* WS<sub>2</sub> in P-3m1: r2SCAN (remark: doubtful: it includes the strain energy of another functional's geometry) formation energy -0.60 eV/atom [experimental value: WS2 (C7, P63/mmc): formation enthalpy -259.4 kJ/mol (298.15 K)]
* In<sub>2</sub>ZnSiO<sub>6</sub> in I4/m: r2SCAN+D3(BJ) formation energy -1.92 eV/atom
* SnWS<sub>4</sub> in P-3m1: PBE+D3(BJ) formation energy -0.50 eV/atom
* Nb<sub>2</sub>La<sub>2</sub>O<sub>9</sub> in C2/m: PBE formation energy -2.69 eV/atom
* Sb2Te3 in R-3m: optB88-vdW formation energy -0.13 eV/atom [experimental value: formation enthalpy -57 kJ/mol (trigonal)]
* Hf3MoN4 in Cmmm: PBE (remark: doubtful: it includes the strain energy of another functional's geometry) formation energy -1.54 eV/atom
* BiSbO2S2 in Cmmm: MACE-MPA-0 (machine-learned potential) formation energy -0.59 eV/atom
* CdZnSi in Fmmm: AM05 (remark: doubtful: it includes the strain energy of another functional's geometry) formation energy 0.28 eV/atom
* Li2NaGa2 in I4/mmm: RPBE formation energy -0.06 eV/atom
* TiSnTa<sub>2</sub>O<sub>8</sub> in I-42m: PBE formation energy -2.40 eV/atom
* IrMo in P-6m2: MACE-MPA-0 (machine-learned potential) formation energy -0.20 eV/atom
* Nb<sub>2</sub>MgO<sub>6</sub> in P4<sub>2</sub>/mnm: SevenNet-0 (machine-learned potential) formation energy -2.63 eV/atom [experimental value: Nb2MgO6 (Pbcn): formation enthalpy -2576 kJ/mol (powder, DSC heat of reaction of MgO with Nb2O5)]
* Hg<sub>5</sub>MgS<sub>3</sub>Se<sub>3</sub> in P3m1: TPSS (remark: doubtful: it includes the strain energy of another functional's geometry) formation energy -0.34 eV/atom
* WMoSSe3 in P3m1: PBEsol (remark: doubtful: it includes the strain energy of another functional's geometry) formation energy -0.69 eV/atom
* GaV<sub>3</sub> in P6<sub>3</sub>/mmc: SevenNet-0 (machine-learned potential) formation energy -0.09 eV/atom
* FeCoSi2 in P21: SevenNet-l3i5 (machine-learned potential) formation energy -0.59 eV/atom
* PbHgTe<sub>2</sub> in P4/mmm: r2SCAN (remark: doubtful: it includes the strain energy of another functional's geometry) formation energy -0.23 eV/atom
* Eu5Cl2Br8 in P4/n: PBE+U formation energy -2.54 eV/atom
* TiZrPb<sub>2</sub>O<sub>6</sub> in P4mm: r2SCAN (remark: doubtful: it includes the strain energy of another functional's geometry) formation energy -2.69 eV/atom
* TaMoC2 in P4/mmm: PBEsol formation energy -0.30 eV/atom
* HfWSe4 in Pc: PBE formation energy -0.52 eV/atom
* MoNbN<sub>2</sub> in Cm: PET-MAD-S 1.6 (machine-learned potential) formation energy -0.85 eV/atom
* PdInSi in I4mm: PET-OMat-S (machine-learned potential) formation energy -0.14 eV/atom
* Ta2NbP3 in P-62m: RPBE (remark: doubtful: it includes the strain energy of another functional's geometry) formation energy -0.38 eV/atom